First-principles data

formula; space group; system; measured; functional; calculated direct band gap [eV]
quartz (SiO₂); P3₂21; [0001] axis strained uniaxially by +1%; unstrained SiO2 (P42/mnm): optical gap 8.75 eV (single crystal, 290 K, optical absorption threshold); PBEsol; 5.993
LiIBr₂; P6₃/mmc; -; -; HSE06; 1.764
BaSnF₆; R3̄m; -; -; GLLB-SC; 9.364
In₂CO; I4̄2d; -; -; HSE06; 0.799